DFT results

At the r²SCAN level, aluminum at the silicon position (Al_{Si}) (site 1 of 2) in ordered Ge0.25Si0.75O2 (space group C2, #5) (site fraction 1/6) shows a net spin magnetisation per cell of 1 Bohr magnetons and a largest atomic spin magnetic moment of 0.167 Bohr magnetons.

According to HSE06@PBE, an isolated sheet of In3Ga3S2Se4 (space group Cm, #8) (N = 2 layers) (remark: doubtful) has an electron affinity of 4.0 eV.

When MgGeN2 (Pna21) is measured, the band gap is 4.28 eV (film, optical transmittance). At the LDA level, a (11-20)-oriented surface of MgGeN2 (magnesium germanium nitride) (space group R3m, #160) (9.6 Å thick film) shows a calculated minimum direct band gap of 0.712 eV.

According to PET-OMAD-S (machine-learned potential), phosphorus at the germanium position (P_{Ge}) (site 2 of 2) in ordered Ge0.375Si0.625 (space group Pmm2, #25) ((001)-oriented, in-plane biaxial strain of +1.5%, 1 of 12 sites doped) has a ΔE_sub of 0.1 eV.

According to HSE06, Pb2FeTaO6 (space group P4/mmm) (remark: not the ground state) has a net magnetic moment μ of 0.5 μB/atom.

At the r²SCAN level, the (110) surface of B2 PdCu (space group Pm-3m) (10.5 Å film) shows a work function Φ of 5.0 eV.

As measured, WSSe (P3m1) has an optical gap of 1.84 eV (film, 1 layer, photoluminescence band centre). According to r2SCAN+rVV10, WSSe (space group P-3m1, #164) has a calculated band gap E_g of 0.3 eV.

At the PBEsol level, the ordered Sn0.5Si0.5O2(010) surface (space group Cmmm, #65) (12.9 Å thick film) shows an ionization potential of 7.3 eV.

At the AM05 level, selenium at the iodine position (Se_{I}) in KIF4 (potassium tetrafluoroiodate) (space group Fmmm, #69) (site fraction 1/4) shows a calculated largest eigenvalue gap in the neighborhood of the Fermi level of 1.956 eV and a calculated electronic gap between occupied and empty levels of 0.994 eV.

Measurements on Si2N2O (Cmc21) find a = 8.872, b = 5.492, c = 4.849 Å (diffraction, on the paper's own axes) and a density of 2.81 g/cm³ (orthorhombic, theoretical density). According to PBE, Si2N2O (space group Cmc21) has an a of 8.963 Å, a cell length b of 5.549 Å, a lattice constant c of 4.897 Å, a calculated density of 2.732 g/cc, an average nearest-neighbor distance of 1.677 Å and a mean nearest-neighbour (NN) distance of silicon for a coordination number of 4 of 1.713 Å.

At the MACE-MPA-0 (machine-learned potential) level, the LiRuGa2(110) surface (space group Fm-3m, #225) (8.6 Å thick film) shows a surface energy per unit area of 0.9 J m-2.

According to PW91, the TiRuO4(110) surface (space group I4_1md, #109) (9.3 Å thick film) has an electronic DOS in a window of about ±0.2 eV centered on the Fermi energy of 0.575 states/eV per atom.

At the PBE level, hafnium at the indium position (Hf_{In}) (next to 3 As and 1 P) in ordered In0.5Ga0.5P0.5As0.5 (space group Cm, #8) (12.5% Hf doping) (remark: doubtful: the moment doesn't fit the electron count, so bands are partly filled on this k-mesh) shows a net spin magnetisation per cell of 0.780 Bohr magnetons and a largest atomic spin magnetic moment of 0.288 Bohr magnetons.

According to LDA, W9Ga2Si16 (space group P1, #1) (mid pair) (remark: doubtful: it includes the strain energy of another functional's geometry) has an E_int of the pair (< 0 for attraction) of 0.159 eV.

At the PET-OMAD-S (machine-learned potential) level, In4AlP5 (space group Imm2) shows an atomic volume of 24 Å3/atom.

According to SCAN, In4GaAs5 (space group Imm2) (remark: doubtful: it includes the strain energy of another functional's geometry) has an E_form of -0.3 eV per atom.